Simulation summary

| Compound | Symmetry | Case | Theory | Remark | Result | lab value |
|---|---|---|---|---|---|---|
| Ba$_2$Ag$_2$S$_2$Se | C2/m | (001)-plane biaxial strain: +3% | SCAN | - | calculated lowest direct bandgap 1.409 eV | - |
| Ni2PtAl3 | Cmmm | - | MACE-MPA-0 (machine-learned potential) | - | volume 13.0 Å³ per atom | - |
| OsSi$_2$ (osmium disilicide) | Fm$\bar{3}$m | - | SCAN | - | volume 15.0 Å³ per atom | - |
| LaSeO$_3$F | P2$_1$/m | - | HSE06+BSE | doubtful | lowest direct exciton binding energy 1.604 eV; energy of the lowest optically active exciton 4.295 eV; BSE refractive index at 589 nm 1.779 | - |
| wurtzite aluminum nitride | P6$_3$mc | - | HSE06+BSE | - | BSE refractive index at 589 nm 2.211 | refractive index 2.15 (infrared) |
| GeSSe | P$\bar{3}$m1 | in the HfSSe lattice | SCAN | - | calculated lowest direct bandgap 0.600 eV | - |
| ordered MoSn$_{1.5}$Ge$_{0.5}$ | Fmm2 | - | HSEsol | - | calculated energy gap 0.00 eV | - |
| Mg$_2$V$_2$O$_7$ (magnesium pyrovanadate) | C2/m | (100)-plane biaxial strain: -1.5% | DFT-r2SCAN | - | volume 11.9 Å³ per atom | unstrained Mg2V2O7 (P-1): volume 12.13 Å³/atom (diffraction) |
| AgCd2AlSe4 | I-42m | - | rSCAN | doubtful: it includes the strain energy of another functional's geometry | formation enthalpy -0.75 eV/atom | - |
| Nb5W | C2/m | - | DFT-PBEsol | - | D(E) averaged from about 0.2 eV below to about 0.2 eV above E$_F$ 1.195 states/eV per atom; Voigt–Reuss–Hill shear modulus 35.15 GPa; modulus of elasticity (Hill average) 99.62 GPa; Voigt-Reuss-Hill Poisson ratio ν$_{VRH}$ 0.417; polycrystalline longitudinal elastic wave velocity v$_l$ 4.853 km s⁻¹; polycrystalline transverse sound velocity 1.833 km s⁻¹ | - |
| Sc$_2$FeCuCo$_4$C$_2$ | I4/mmm | - | DFT-PBEsol | - | D(E) averaged from about 0.4 eV below to about 0.4 eV above E$_F$ 0.624 states/eV per atom; Voigt–Reuss–Hill shear modulus 97.75 GPa; modulus of elasticity (Hill average) 255.7 GPa; maximum zone-centre vibrational frequency of the computational cell 723.4 cm^-1; Voigt-Reuss-Hill Poisson ratio ν$_{VRH}$ 0.308; polycrystalline longitudinal elastic wave velocity v$_l$ 7.014 km s⁻¹ | - |
| La$_2$TeSeH$_2$ | P$\bar{6}$m2 | - | DSH | - | calculated energy gap 2.68 eV | - |
| Bi2OSe2 | Cmc21 | - | DFT-PBEsol | - | CBM effective mass 0.29 m₀ | - |
| MoNbCN | P21/m | - | DFT-HSE06 | - | calculated energy gap 0.00 eV | - |
| RbKTl2Br2Cl2 | P2/m | - | DFT-r2SCAN | - | calculated energy gap 3.76 eV | - |
| Lu$_2$SnN | R$\bar{3}$m | - | DFT (LDA) | - | formation enthalpy -1.42 eV/atom | - |